DFT results

As measured, TiN (Fm-3m) at ambient pressure has a volume of 9.51 Å³/atom (diffraction). Within revPBE, osbornite (titanium(III) nitride) (under 12 GPa) is found to have a V/N of 9 Å³ per atom.
Within GGA-PBE, SnCS4 (C2/m) is found to have a V/N of 27 Å³ per atom.